Formula, Symmetry, System, Functional, Remark, Result, lab value
w-BN, P63mc, -, r2SCAN meta-GGA, doubtful: it includes the strain energy of another functional's geometry, formation energy -1.34 eV atom⁻¹, "formation enthalpy = -263.2 kJ/mol (powder, 298.15 K, fluorine bomb calorimetry)"
MoSe₆Te₂W₃, -, two-dimensional (2D) nanosheet, r2SCAN meta-GGA, doubtful, conduction band minimum below the vacuum level 3.55 eV, -
orthorhombic ordered Zr₀.₇₅Ti₀.₂₅Se₂, "Pmm2, orthorhombic", "two-dimensional (2D) nanosheet, 2 layers", r2SCAN+D3(BJ), doubtful, conduction band minimum below the vacuum level 5.62 eV, -
trigonal AsIn₂N, "P3m1, trigonal", "Cd-for-In substitution (site 3 of 6), 16.7% Cd", DFT (PBEsol), -, unit cell dimension a 3.834 Å; unit-cell parameter c 19.94 Å; ⟨d⟩ from the doped site to its 4 NNs 2.277 Å; relative change in volume per atom -0.377 %, -
willemite-II silicon nitride, -, "neutral H at an interstitial site, 28-atom cell, N-rich", MACE-MPA-0+D3(BJ) (machine-learned potential), -, formation energy 0.22 eV, -
FeCoPt2, Pmmm, -, PET-OMat-S (machine-learned potential), -, softest optical mode frequency at q = 0 (negative if unstable) 96.03 cm^-1, -
Ga3PAs2, Imm2, "(010) surface, 12.0 Å film", HSE06@PBE, -, conduction band minimum below the vacuum level 3.71 eV, -
trigonal ordered Hf₀.₅Zr₀.₅N, "P3̄m1, trigonal", "neutral vacant N site (next to 6 Hf), 32-atom cell", LAK, -, density of electronic states g(E) within roughly 0.4 eV on either side of the Fermi level 0.288 states/eV per atom, -
Ti3CN2, P-3m1, -, WC, -, density of electronic states g(E) within roughly 0.4 eV on either side of the Fermi level 0.371 states/eV per atom, -
CuAu-ordered Ga₀.₅Al₀.₅As, -, -, DFT (PBEsol), -, highest zone-center phonon frequency of the computed cell 368.1 cm^-1, -
hexagonal C₂N₃Nb₅, "P6̄m2, hexagonal", -, DFT (PBEsol), -, unit cell dimension a 2.972 Å; unit-cell parameter c 14.25 Å, -
orthorhombic S₃SnSr, "Pnma, orthorhombic", "In-for-Sn substitution, 1 in 8", DFT (PBEsol), doubtful, cell spin magnetic moment 0.152 μ_B; maximum atom-resolved spin moment 0.034 μ_B, -